{"compound": "molybdenum tantalum niobium carbide MoTaNbC3", "space_group": "P-3m1", "method": "DFT (r2SCAN)", "density of states within about 0.4 eV of the Fermi level [states/eV per atom]": 0.411}
{"compound": "AgAu3C4N4S4", "space_group": "Pm", "method": "hybrid DFT (HSE06)", "remark": "doubtful: it includes the strain energy of another functional's geometry", "energy of mixing from AgCNS and AuCNS in the Pnnm structure [meV/atom]": 6.172}
{"compound": "CaInSeS", "space_group": "R3m", "system": "lattice fixed to that of CaYSeS", "method": "hybrid DFT (HSE06)", "remark": "without LO-TO splitting", "top optical phonon [cm⁻¹]": 243}
{"compound": "fergusonite yttrium niobate", "method": "hybrid DFT (HSE06)", "calculated smallest direct gap [eV]": 5.378, "observed": "band gap = 4.1 eV"}
{"compound": "Ga3AlPN3", "space_group": "Pm", "method": "DFT (r2SCAN)", "volume [Å³ per atom]": 13.1}
{"compound": "K2ZnSiS4", "space_group": "I-4", "method": "DFT-PBEsol", "static permittivity": 9.7}
{"compound": "magnesium copper phosphide MgCuP", "space_group": "P-62m", "method": "PET-OMAD-S (machine-learned potential)", "elastic constant C44 [GPa]": 46.00, "Poisson's ratio (Hill average)": 0.257, "longitudinal speed of sound in a polycrystal [km/s]": 6.175, "transverse speed of sound in a polycrystal [km/s]": 3.532, "elastic Debye temperature [K]": 480.8}
{"compound": "yttrium nickel germanide YNi4Ge", "space_group": "Cmmm", "method": "DFT-PBEsol", "volume [Å³ per atom]": 13.5}
{"compound": "barium magnesium telluride BaMgTe2", "space_group": "Pnma", "method": "DFT-PBEsol", "mean electron mass [electron masses]": 0.51}
{"compound": "As2TlO4F", "space_group": "C2/m", "method": "DFT-PBEsol", "mean electron mass [electron masses]": 0.71}
{"compound": "ZrCu4Al intermetallic", "space_group": "F-43m", "method": "DFT-PBEsol", "energy of formation [eV per atom]": -0.21}
{"compound": "ZrTa2W3 intermetallic", "space_group": "P4/mmm", "method": "DFT (r2SCAN)", "volume [Å³ per atom]": 17.5}
{"compound": "strontium oxide (SrO)", "space_group": "P6_3/mmc", "system": "wurtzite starting geometry", "method": "rigid-ion Morse (force field)", "volume [Å³ per atom]": 21.0, "observed": "SrO (Fm-3m): volume = 14.99 Å³/atom (diffraction)"}
{"compound": "ordered In0.5Ga0.5Se", "space_group": "P3m1", "system": "at a pressure of 0.5 GPa", "method": "DD-PBE0", "calculated smallest direct gap [eV]": 1.273}
{"compound": "BaMg2Cu", "space_group": "R3m", "method": "MS-PBEl", "remark": "doubtful: it includes the strain energy of another functional's geometry", "energy of formation [eV per atom]": 0.01}
{"compound": "Pd2CuSn4 intermetallic", "space_group": "R-3m", "system": "(10-10) in-plane biaxial strain of +0.8%", "method": "DFT (r2SCAN)", "lattice constant a [Å]": 4.281, "lattice constant c [Å]": 27.43, "density [g/cm³]": 8.520, "mean distance to the nearest neighbour [Å]": 2.680, "shortest distance from Cu to its first shell of neighbours [Å]": 2.611, "longest distance from Cu to its first shell of neighbours [Å]": 2.783}
{"compound": "Ta2NbSn2 intermetallic", "space_group": "P4/mbm", "method": "DFT-PBEsol", "energy of formation [eV per atom]": 0.17}
{"compound": "strontium palladium hydride SrPdH6", "space_group": "R-3m", "system": "under uniaxial strain of -2.25% in the [0001] direction, other dimensions fixed", "method": "DFT (r2SCAN)", "energy relative to the unstrained cell [meV/atom]": 1.088, "uniaxial stress, positive in tension [GPa]": -1.547}
{"compound": "cadmium hafnium nitride CdHfN2", "space_group": "I-42d", "method": "DFT-PBEsol", "lowest optical phonon at the zone centre (negative if imaginary) [cm⁻¹]": 98.24, "mean electronic relative permittivity": 6.832, "long-wavelength refractive index (mean over directions)": 2.614, "birefringence (extraordinary less ordinary index)": 0.031}
{"compound": "ZrSiC2", "space_group": "P6_3mc", "method": "DFT-PBEsol", "hole mass (harmonic mean over directions) [m_e]": 0.201, "shear modulus (Hill average) [GPa]": 44.34, "Young's modulus (Hill average) [GPa]": 122.1, "elastic constant C11 [GPa]": 275.1, "elastic constant C12 [GPa]": 93.66}
{"compound": "Hg3SeTe2", "space_group": "I-4m2", "system": "-2.25% strain applied along the [100] axis", "method": "LDA+SOC", "remark": "doubtful: the gap is so narrow that the bands may be crossed or inverted", "calculated smallest direct gap [eV]": 0.062}
{"compound": "Cd3Zn2Se3STe", "space_group": "Cm", "method": "Stillinger-Weber (force field)", "volume [Å³ per atom]": 26.1}
{"compound": "CdAsO2Cl", "space_group": "P2_1/m", "method": "DFT (r2SCAN)", "mean distance from the As site to its 4 nearest neighbours [Å]": 1.942}
{"compound": "platinum nickel germanide PtNi2Ge4", "space_group": "R-3m", "method": "DFT (r2SCAN)", "lattice constant a [Å]": 3.818, "lattice constant c [Å]": 25.40, "density [g/cm³]": 9.371, "mean distance to the nearest neighbour [Å]": 2.444}